tetragonal TiTa2O6 in P42/mnm, no. 136 was studied in r2SCAN meta-GGA, where its density equals 8.05 g/cm³, its energy above competing phases equals 23 meV/atom, its cohesive energy equals 7.20 eV/atom and its states at Fermi level equals 0.07 per eV per atom.
orthorhombic Cd3Se2S in Cmc21, no. 36 was studied in r²SCAN+rVV10, where its formation energy equals -0.7 eV per atom.
Within r2SCAN meta-GGA, the (110) surface of Ce3OsSi in Fmmm is found to have a work function of 2.9 eV.
orthorhombic SrZn2 in Imma, no. 74 was studied in the RPA on formation and cohesion (on r²SCAN's orbitals), where its cohesive energy by the RPA equals 1.46 eV per atom and its formation energy by the RPA equals -0.214 eV per atom.
triclinic La2Mo4O15 in P-1, no. 2 (no spin) was studied in r2SCAN meta-GGA, where its calculated least direct gap equals 3.31 eV.
Within DFT (PBEsol), tetragonal MnGa in I41/amd, no. 141 is found to have a bulk modulus of 128 GPa.
monoclinic SiSeS in P21/c, no. 14 was studied in HSE06+D3, where its volume equals 24 Å³ per atom.
When Li3OBr (Pm-3m) is measured, the volume is 13.35 Å³/atom (diffraction). Within AFQMC on the volume (with the RPA's size correction), Li3OBr in P63/mmc is found to have a bulk modulus by AFQMC of 22.9 GPa, a volume by AFQMC of 15.73 Å³ per atom and a correction by AFQMC to the volume of -0.3 %.